r2SCAN predicts that rhombohedral In2O3 has a mean atomic volume of 12.8 Å3/atom. Measurements on In2O3 (R-3c) find a volume of 12.61 Å³/atom (diffraction). PBE gives Ru4GeSi3 (R3) a mean atomic volume of 13.6 Å3/atom. PBEsol+D3(BJ) predicts that Cd3Se2Te (No. 156) has a mean atomic volume of 28.9 Å3/atom. SevenNet-l3i5 (machine-learned potential) predicts that MnSi (No. 216) has a mean atomic volume of 23.6 Å3/atom. Experimentally, MnSi (P213) has a volume of 11.82 Å³/atom (diffraction). PET-OMAD-S (machine-learned potential) gives In3Al2As2Sb3 (Imm2) a mean atomic volume of 29.6 Å3/atom. MACE-MPA-0 (machine-learned potential) predicts that Ba2TiZrO6 (No. 123) has a mean atomic volume of 14.3 Å3/atom. LDA predicts that wurtzite MgTe (P63mc) (+0.8% biaxial strain in the (11-20) plane) has a mean atomic volume of 33.3 Å3/atom. In experiments on unstrained MgTe (P63mc), the volume is 33.00 Å³/atom (diffraction). GFN1-xTB (tight binding) predicts that SnGe (P63/mmc) has a mean atomic volume of 21.4 Å3/atom. SevenNet-l3i5 (machine-learned potential) predicts that LaBiGa2O6 (P4/mmm) (at 2.5 GPa) has a mean atomic volume of 11.8 Å3/atom. PET-OMat-S (machine-learned potential) predicts that TmNiP (No. 216) has a mean atomic volume of 17.0 Å3/atom. MACE-MPA-0 (machine-learned potential) gives TaNbN2 (No. 174) ((0001) plane strained biaxially by -0.5%) a mean atomic volume of 11.3 Å3/atom. PBE predicts that ScInO3 (No. 155) ((0001) plane strained biaxially by +2%) has a mean atomic volume of 13.0 Å3/atom. PET-OMAD-S (machine-learned potential) gives NiWMo2 (Cmm2) a mean atomic volume of 14.2 Å3/atom. PET-OMAD-S (machine-learned potential) gives HfTiN (No. 31) ((010) plane strained biaxially by -1.2%) a mean atomic volume of 13.3 Å3/atom. LDA predicts that InBPAs (No. 46) has a mean atomic volume of 18.4 Å3/atom. r2SCAN predicts that SrCaGaNbO6 (No. 82) has a mean atomic volume of 11.9 Å3/atom.